First-principles data

DFT (r2SCAN) run on Hf2AlN MAX phase (space group P63/mmc), interstitial Fe (remark: with the framework broken) finished: binding energy of an extra iron atom to the host lattice = -0.87 eV
DFT (r2SCAN) run on tetragonal InCaN (space group P4/nmm) finished: net spin moment = 0.0 μB per atom
DFT (r2SCAN) run on monoclinic Rh31MnMg32Si32 (space group Cm) finished: formation energy per atom = -0.7 eV/atom
DFT (r2SCAN) run on C40 WSi2 finished: rigidity modulus = 166 GPa, tensile modulus = 404 GPa; vs observed: WSi2 (I4/mmm): shear modulus = 204 GPa; WSi2 (tetragonal, I4/mmm): Young's modulus = 438 GPa
DFT (r2SCAN) run on Cd2Ru2O7 (space group Fd-3m) finished: D_calc = 6.88 g/cm³, decomposition energy (negative if stable) = -99 meV/atom, cohesive energy = 4.36 eV/atom
r2SCAN+rVV10 run on ScRu2 (space group P63/mmc), (10-13) surface finished: specific surface energy = 2.6 J/m²
hybrid DFT (HSE06) run on monoclinic Sn2Be2AsP3 (space group C2) finished: calculated bandgap energy = 1.5 eV
r2SCAN+rVV10 run on monoclinic La3N2 (space group C2/m), (10-1)-oriented surface finished: specific surface energy = 0.8 J/m²
the study of a molecule's splitting in DFT (r2SCAN, on a path from the gas that only a learned potential relaxed) run on hexagonal Al2Pt3Y (space group P63/mmc), (0001)-oriented surface (remark: on the Y side of (0001)) finished: r2SCAN activation energy for H2S dissociation from the gas phase = 0.00 eV
DFT (r2SCAN) run on monoclinic Ta2As4O15 (space group P21), (100)-oriented surface finished: specific surface energy = 0.7 J/m²
DFT (r2SCAN) run on Mn12Ge5 (space group R32) finished: bulk modulus K = 72 GPa
hybrid DFT (HSE06) run on cubic Pb3GeTe4 (space group Pm-3m) finished: calculated direct band gap = 0.59 eV, calculated SOC-corrected band gap = 0.06 eV